DFT results

| crystal | symmetry | system | theory | remark | result | observed |
|---|---|---|---|---|---|---|
| monoclinic Pb2KCl5 | #14 | r2SCAN+rVV10 optimized structure | G0W0 and the Bethe-Salpeter equation, for the lowest exciton, which may be dark or indirect | it relaxed far from the starting structure; estimated for the indirect exciton, with the direct one at 5.08 eV | theoretical optical band gap 4.94 eV | band gap 4.79 eV (monoclinic) |
| orthorhombic BaI2 | #62 | - | HSE06, corrected for spin-orbit coupling | - | theoretical band gap Eg 4.07 eV | - |
| rock-salt CaSe | Fm-3m | - | DFT (PBE) | - | theoretical smallest direct band-gap energy Eg,dir 2.99 eV | smallest direct gap 4.9 eV |
| zircon-type VNdO4 | - | - | HSEsol | the highest of several in any direction | zone-centre longitudinal optic mode frequency 994 cm-1 | - |
| AlB2-type ErSi2 | - | - | PET-OMat (a learned potential that was trained on PBE), at its own relaxed structure and not DFT's | - | volume 18.7 Å³/atom | - |
| hexagonal ReB2 | #194 | - | DFT (r2SCAN) | - | shear modulus of a randomly oriented polycrystal 292 GPa; polycrystalline elastic modulus E 688 GPa; ν_iso 0.178; C11 675 GPa; C13 127 GPa; C33 1079 GPa | shear modulus 273 GPa (hexagonal ReB2 type, 295 K, resonant ultrasound spectroscopy), Young's modulus 712 GPa (polycrystal, nanoindentation), Poisson's ratio 0.21 (hexagonal ReB2 type, 295 K, resonant ultrasound spectroscopy), C11 674 GPa (hexagonal ReB2 type, 295 K, resonant ultrasound spectroscopy), C13 185 GPa (295 K, resonant ultrasound spectroscopy), C33 1023 GPa (hexagonal ReB2 type, 295 K, resonant ultrasound spectroscopy) |
| monoclinic ZrO2 | P21/c | - | hybrid DFT (HSE06) | - | volume 11.7 Å³/atom | volume 11.73 Å³/atom (298 K, diffraction) |
| NdGaO3 | Pnma | - | vdW-DF3-opt2 | - | volume 11.7 Å³/atom | volume 11.44 Å³/atom (diffraction) |
| orthorhombic ScGdS3 | #62 | based on the r2SCAN crystal structure | r2SCAN0 | - | theoretical smallest direct band-gap energy Eg,dir 3.86 eV | band gap 2.1 eV (optical band gap) |
| FeAl | Pm-3m | - | r2SCAN+D4 | - | shear modulus of a randomly oriented polycrystal 65.1 GPa; polycrystalline elastic modulus E 163 GPa; ν_iso 0.253; C11 117 GPa; C12 94.1 GPa; C13 88.5 GPa | Young's modulus 250 GPa (B2, polycrystal, typical value for 40-49 at.% Al) |
| trigonal Nb2Mn4O9 | #165 | - | PBE+U | - | εs 20.6 | static permittivity 16 (ordered corundum-type, ceramic, at microwave frequencies) |
| monoclinic HfB2O5 | #14 | - | hybrid DFT (HSE06) | - | C33 464 GPa; C44 160 GPa; C66 132 GPa | - |